formula; symmetry; case; method; result; observed
Pb2CaTa3O9; P4/mmm; -; PW91; theoretical band gap 0.00 eV; -
Cd4ZnO5; R-3m; +0.8% biaxial strain in the (0001) plane; DFT-LDA; volume 12.1 Å³/atom; -
ZrTi2SiO8; P-1; -; GGA-PBE; "density 4.494 g/cm³; mean distance to the nearest neighbour 1.880 Å; lattice constant a 4.627 Å; lattice constant b 5.459 Å; lattice constant c 5.471 Å; mean distance from the Si site to its 6 nearest neighbours 1.836 Å"; -
Ta3TiSi8; C222; -1.2% uniaxial strain along [010]; r²SCAN; "lattice constant a 8.429 Å; lattice constant b 8.514 Å; lattice constant c 4.790 Å; density 7.878 g/cm³; mean distance to the nearest neighbour 2.513 Å; shortest distance from Si to its first shell of neighbours 2.477 Å"; -
Mg3Zn5O8; Pm; Pm atomic arrangement with 42% mixed pairs; SevenNet-l3i5 (machine-learned potential); energy relative to the Pm order with 46% unlike pairs 0.986 meV/atom; -
In3AlP4; R3m; -; PET-OMAD-S+D3(BJ) (machine-learned potential); volume 23.4 Å³/atom; -
MgAuGa; I-4m2; -; GGA-PBEsol; volume 20.9 Å³/atom; MgAuGa (P-62m): volume = 17.62 Å³/atom (296 K, diffraction)
AgCu4As3S4; Pm; under 2 GPa pressure; PET-OMAD-S (machine-learned potential); volume 18.1 Å³/atom; -
HfTi2NiSi4; Pm; under 20 GPa pressure; r²SCAN; density of states at the Fermi level 0.392 states/eV per atom; -
Ga4TeSe3; P3m1; -; HSE06@PBE; theoretical band gap 1.08 eV; -
AlSb; F-43m; -; GGA-PBEsol; theoretical smallest direct gap 1.456 eV; smallest direct gap = 2.3 eV (zincblende, 295 K, critical point E0, electroreflectance)
Mn2AuSi; P4/mmm; -; GGA-PBE; net magnetic moment 0.00 μB/atom; -